Mn4C (Pm-3m): theory against experiment

Lattice constant a: lab: 3.873 Å (X-ray powder diffraction) | calculated: r2SCAN meta-GGA 3.937 Å